Simulation summary

According to DFT (r2SCAN), monoclinic Ca2TaN3 (space group C2/c) has a V/N of 16 Å³/atom. According to DFT (r2SCAN), tetragonal Sc5Pd3 (space group P4/mmm) has a V/N of 20 Å³/atom. At the DFT (r2SCAN) level, Ta2CrB2 (space group P4/mbm) shows a V/N of 11 Å³/atom. According to DFT (r2SCAN), orthorhombic NbWSi (space group Pnma) has a V/N of 16 Å³/atom. According to DFT (r2SCAN), KRhSn (space group P4/nmm) has a V/N of 28 Å³/atom. At the HSEsol level, smithsonite (zinc carbonate) shows a V/N of 9 Å³/atom. When it is measured, the volume is 9.39 Å³/atom (diffraction). At the DFT (r2SCAN) level, monoclinic Fe6Ga5 (space group C2/m) shows a V/N of 13 Å³/atom. According to DFT (r2SCAN), tetragonal HfVGe (space group I4/mmm) has a V/N of 17 Å³/atom. According to DFT (r2SCAN), tetragonal Ni4Ir (space group I4/m) has a V/N of 11 Å³/atom. At the r2SCAN+U level, orthorhombic NiGa7Mo8O32 (space group Fmm2) shows a V/N of 11 Å³/atom. According to DFT (r2SCAN), orthorhombic MnPd3Ge2 (space group Pnma) has a V/N of 15 Å³/atom. According to hybrid DFT (HSE06), trigonal LaFeTeO6 (space group P312) has a V/N of 14 Å³/atom. According to DFT (r2SCAN), monoclinic cobalt diphosphide (space group P2_1/c) has a V/N of 13 Å³/atom. At the DFT (r2SCAN) level, monoclinic Mn10Pb3Si3 (space group Cm) shows a V/N of 17 Å³/atom. According to r2SCAN+rVV10, HgAsP (space group R3m) has a V/N of 25 Å³/atom. At the DFT (r2SCAN) level, CeCuPN (space group P4/nmm) shows a V/N of 16 Å³/atom. According to r2SCAN+rVV10, monoclinic NaCu(CO3)(SO4) (space group P2_1) has a V/N of 13 Å³/atom. At the r2SCAN+U level, tetragonal ferrous oxide (space group I4/mmm) shows a V/N of 10 Å³/atom. Experimentally, FeO (R-3m) has a volume of 10.04 Å³/atom (12 K, diffraction). At the DFT (r2SCAN) level, tetragonal ScZrSb (space group I4/mmm) (no spin) shows a V/N of 23 Å³/atom. At the r2SCAN+rVV10 level, orthorhombic Y2AgSe (space group Cmcm) shows a V/N of 24 Å³/atom. According to DFT (r2SCAN), beta-BFO has a V/N of 12 Å³/atom. When BiFeO3 (R3c) is measured, the volume is 12.47 Å³/atom (295 K, diffraction). According to DFT (r2SCAN), tetragonal indium tellurate (space group P4_2/mnm) has a V/N of 12 Å³/atom. At the r2SCAN+rVV10 level, tetragonal silicon disulfide (space group I-42d) shows a V/N of 22 Å³/atom. When it is measured, the volume is 21.34 Å³/atom (diffraction). According to DFT (r2SCAN), cubic ordered GaSb0.125As0.875 (space group F-43m) has a V/N of 23 Å³/atom. At the vdW-DF3-opt2 level, tetragonal CsIrP (space group P4/nmm) shows a V/N of 31 Å³/atom. At the optB86b-vdW level, monoclinic PbTe3 (space group P2_1/m) shows a V/N of 35 Å³/atom. At the DFT (r2SCAN) level, hexagonal HoGa3 (space group P6_3/mmc) shows a V/N of 19 Å³/atom. In experiments on HoGa3 (Pm-3m), the volume is 18.99 Å³/atom (diffraction). At the r2SCAN+U level, rutile ferrous fluoride shows a V/N of 12 Å³/atom. In the lab, FeF2 (P42/mnm) shows a volume of 12.17 Å³/atom (diffraction). According to DFT (r2SCAN), chalcopyrite copper indium sulfide has a V/N of 21 Å³/atom. Measurements on it find a volume of 21.20 Å³/atom (diffraction). At the r2SCAN+rVV10 level, 6H-RbMgCl3 (space group P63/mmc) shows a V/N of 25 Å³/atom. In experiments on it, the volume is 25.54 Å³/atom (diffraction). According to DFT (r2SCAN), orthorhombic MnFeSi (space group Pnma) has a V/N of 12 Å³/atom. According to r2SCANh, triclinic Cu16In8Al7AsSe16S16 (space group P1) has a V/N of 21 Å³/atom.